First-principles data

Q: What does r2SCAN give for B2 YIr (Pm-3m)?
A: The lattice parameter a is 3.417 Å, the calculated density is 11.70 g/cm^3, the mean distance to the closest neighbouring atom is 2.960 Å and the minimum nearest-neighbour distance is 2.960 Å.
Measurements on it find a = 3.4 Å (diffraction).

Q: What does optB88-vdW give for CsCl-type RuSi (remark: doubtful: it includes the strain energy of another functional's geometry)?
A: The ΔH_f is -0.37 eV per atom.
In experiments on RuSi (phase not stated), the formation enthalpy is -67 kJ/mol (298 K).